DFT results

Formula	Space group	experimental value	Theory	Remark	Calculated band-gap energy [eV]
SrGe₃As₂O₁₂	P3̄	-	DFT-HSE06	-	4.07
Ra2SrMoO6	P63mc	-	DFT-r2SCAN	-	2.85
CsSrCl₃	R3̄c	-	DFT-HSE06	-	6.61
Li₂TiCl₄	Imma	-	r2SCAN+U+rVV10	-	2.15
CsNbF₆	R3̄	-	PBE0	-	8.51
Co₂VO₄	I4₁/amd	-	r2SCAN+U	-	0.54
MgTiNi₂	Fm3̄m	-	DFT-r2SCAN	-	0.00
Tl₄Hg₃O₄	P2/m	-	DFT-HSE06	-	1.24
Sb₂OS₂	Pnma	-	r2SCAN+D4	-	1.68
Bi2Ge5As2Te11	R3m	-	DFT-HSE06	-	0.41
LuBi3O4Se2	Amm2	-	HSE06+D3	-	2.25
Cs2NaCrF5	I4/mmm	-	r2SCAN+U+rVV10	-	2.17
TaNbO₂N₂	Pc	-	r2SCANh	-	2.85
Bi₂O₃	Cm	Bi2O3 (δ): band gap = 2.75 eV (indirect)	DFT-HSE06	-	2.12
LiAgO2	C2/m	-	DFT-HSE06	-	1.99
Ba₂LaBiO₆	P2₁/c	Ba2LaBiO6 (C2/m): band gap = 1.6 eV (optical absorption)	DFT-HSE06	-	3.54
Li₂InO₂F	Pmmn	-	DFT-HSE06	-	4.31
RbGd3O4F2	P21/m	-	DFT-HSE06	-	4.89
TaW₂	Fmmm	-	DFT-r2SCAN	-	0.00
GaAl3P4	P21	-	r2SCANh	-	2.58
BaSnF6	R-3	-	DFT-HSE06	-	7.87
Ba₃AcFe₄O₁₂	Im3̄m	-	r2SCAN+U	-	0.00
Y₂CI₂	P3̄m1	-	DFT-PBE	-	0.54
CoNbCl6	R3	-	r2SCAN+U+rVV10	-	0.38
Lu₃H₂Te₃F	P6̄2m	-	DD-r2SCANH with spin-orbit coupling	-	2.17
BaClF	Pnma	-	r2SCAN0	-	8.26
TlCdZrF₇	Cmcm	-	DFT-HSE06	-	6.40
Lu₂Hf₃O₉	Cm	-	DFT-HSE06	-	5.43
MgIr5Zn2B2	Cmmm	-	DFT-r2SCAN	-	0.00
LiDyS₂	R3̄m	-	r2SCAN+rVV10	4f levels left out	2.35
Sr2ScPaO6	P21/c	-	DFT-HSE06	-	5.43
MgSiPoTe₄	I4̄	-	HSE06 with spin-orbit coupling	-	1.43